Formula  Symmetry  Case  Method  Remark  Result  lab value
hexagonal cadmium(II) selenide  -  -  DFT-r2SCAN  without LO-TO splitting  maximum zone-center phonon frequency (no LO-TO splitting) 184 cm-1  -
ordered W0.75Mo0.25  P2/m, no. 10  under uniaxial strain of +1.5% in the [100] direction, other dimensions fixed  DFT-PBEsol  -  average DOS within approximately ±0.2 eV of the Fermi level 0.494 states/eV per atom; uniaxial stress σ (positive in tension) 7.106 GPa  -
TaWCSi  R3m  +2% biaxial strain in the (0001) plane, other dimensions held  DFT-r2SCAN  -  average DOS within approximately ±0.2 eV of the Fermi level 0.704 states/eV per atom; mean Fermi speed 4.226 10⁵ m/s  -
ordered Cd0.5Zn0.5O  P3m1, no. 156  (0001)-plane biaxial strain: +0.5%  DFT-PBE  -  minimum optical phonon frequency ω_min at the Γ point (imaginary modes negative) 70.06 cm-1  -
Ni2CuSn  F-43m, no. 216  -  PET-OMat-S (machine-learned potential)  -  atomic volume 13 A^3/atom  Ni2CuSn (Fm-3m): volume = 13.05 Å³/atom (diffraction)
W2MoSi6  C222, no. 21  -  DFT-PBEsol  doubtful  Voigt–Reuss–Hill shear modulus 159.0 GPa; Hill Young's modulus E_H 387.8 GPa; Poisson's ratio (Hill) 0.220; longitudinal sound velocity v_l (polycrystalline) 7.104 km s⁻¹; transverse elastic wave velocity in the polycrystal 4.257 km s⁻¹; θ_D from elastic constants 591.9 K  -
Mg2SO  P4/mmm, no. 123  (001)-plane biaxial strain: +1%  DFT-PBEsol  -  minimum optical phonon frequency ω_min at the Γ point (imaginary modes negative) -197.3 cm-1; mean clamped-ion dielectric constant 4.581  -
Mg3Sc  P63/mmc, no. 194  -  DFT-r2SCAN  -  enthalpy of formation 0.2 eV per atom  -
hexagonal WSi2  P6222  -4.5% biaxial strain in the (0001) plane, other dimensions held  DFT-PBE  -  ⟨d_NN⟩ 2.511 Å; shortest center-to-vertex distance in the Si coordination polyhedron 2.500 Å; longest Si bond length in the first coordination shell 2.565 Å  -
ordered Ba0.5Sr0.5Pt5  P6/mmm, no. 191  (0001)-plane biaxial strain: -2%  DFT-PBEsol  -  computed VBM–CBM gap 0.0 eV  -
NbRuCo  Imma, no. 74  -  PET-OMat-S (machine-learned potential)  -  minimum optical phonon frequency ω_min at the Γ point (imaginary modes negative) -72.43 cm-1  -
MnWP2  P-6m2  at 3 GPa  SCAN  -  magnetization M 0.0 μ_B/atom  -